Computed values

Calculations on Mg4SSeTe2 [P4/mmm, tetragonal] with DFT (PBE) yield a crystal density of 4.141 g/cm³, a nearest-neighbor distance averaged over all atoms of 2.770 Å, a lattice parameter a of 4.038 Å, a lattice parameter c of 11.39 Å and an average of the 6 shortest interatomic distances from the Mg site of 2.855 Å.

With r2SCAN meta-GGA, we obtain for RuCoSi2 [P4/mmm] (at 9 GPa) a near-Fermi-level density of states (DOS, window half-width ≈ 0.2 eV) of 0.405 states/eV per atom.

With PBE+D3(BJ), we obtain for zinc blende ZnS [F-43m, cubic] (+1% uniaxial strain along [110], other dimensions held) a strain energy Es of 0.737 meV per atom and a uniaxial stress (+ tensile, − compressive) of 1.298 GPa.

Calculations on Sr3Hf2SnO9 [P-3m1, trigonal] (-0.8% biaxial strain in the (0001) plane) with WC yield a me* of 0.40 m₀.

Calculations on ordered Sn0.75Ge0.25O2 [C2/m, monoclinic] (-1.6% uniaxial strain along [010]) with PET-OMat-S (machine-learned potential) yield a strain energy Es of 2.998 meV per atom and a uniaxial stress (+ tensile, − compressive) of -5.063 GPa.

Calculations on NbSi4C3Ge2 [P3m1, trigonal] with MACE-MPA-0 (machine-learned potential) (remark: without LO-TO splitting) yield a highest optical phonon frequency at Γ of 740 cm^-1.

Calculations on WTiS3Se [P3m1, trigonal] with GFN1-xTB (tight binding) yield an elastic modulus C33 of 78.09 GPa, an elastic modulus C44 of 5.61 GPa and a Poisson's ratio from the Hill-averaged bulk and shear moduli of 0.323.

Calculations on a 2D form of MnTe with DFT (PBE) yield a total magnetic moment per atom of 0.74 μB per atom.

With BLYP, we obtain for CoFe [P-6m2, hexagonal] a near-Fermi-level density of states (DOS, window half-width ≈ 0.2 eV) of 1.999 states/eV per atom, a mean Fermi speed of 2.333 10⁵ m/s, an orientationally averaged unscreened plasma frequency of 5.847 eV, a ħω_p,ab of 5.975 eV, an intraband plasma energy for polarisation parallel to the c axis of 5.581 eV and a product of resistivity and electron mean free path, averaged over directions of 4.224 10⁻¹⁶ Ω m².

With DFT (PBEsol), we obtain for In2Ga3AlAs6 [P3m1, trigonal] a lattice parameter a of 4.105 Å, a lattice parameter c of 20.17 Å, a crystal density of 5.164 g/cm³ and a nearest-neighbor distance averaged over all atoms of 2.479 Å.

With DFT (PBE), we obtain for LaCrGe3 [P63/mmc] (+3% biaxial strain in the (11-20) plane) a near-Fermi-level density of states (DOS, window half-width ≈ 0.2 eV) of 0.484 states/eV per atom, a spin polarization near the Fermi level of -14.38 %, a largest single-site spin moment (m_max) of 1.664 μ_B, a strain energy Es of 18.66 meV per atom and an avg. in-plane stress (+ = tension) of 4.837 GPa. As measured, unstrained LaCrGe3 (P63/mmc) has an ordered moment of 1.22 μB (for Cr, by neutron diffraction).

With LAK, we obtain for ordered Mg0.25Zn0.75O [P3m1, trigonal] a computed Eg (direct) of 1.884 eV. As measured, Mg0.25Zn0.75O (alloy, wurtzite, P63mc) has a band gap of 3.8 eV (film, 300 K, optical absorption).

With GFN1-xTB (tight binding), we obtain for ordered Sn0.5Ge0.5 [I-4m2, tetragonal] (+1.2% uniaxial strain along [110]) a strain energy Es of 0.998 meV per atom and a uniaxial stress (+ tensile, − compressive) of 1.202 GPa.

Calculations on ordered Hf0.5Ti0.5N [P-6m2, hexagonal] with DFT (PBEsol) yield a crystal density of 10.17 g/cm³, a nearest-neighbor distance averaged over all atoms of 2.168 Å, a lattice parameter a of 3.030 Å, a lattice parameter c of 5.224 Å and an average of the 6 shortest interatomic distances from the Ti site of 2.152 Å.

With DFT (PBEsol), we obtain for alpha-LiAlO2 [R-3m] (+1.5% biaxial strain in the (0001) plane) (remark: without LO-TO splitting) a highest optical phonon frequency at Γ of 696 cm^-1.

Calculations on ordered GeS0.25Se0.75 [Imma, orthorhombic] with r2SCAN+rVV10 (remark: doubtful: it includes the strain energy of another functional's geometry) yield a heat of formation of -0.17 eV atom⁻¹.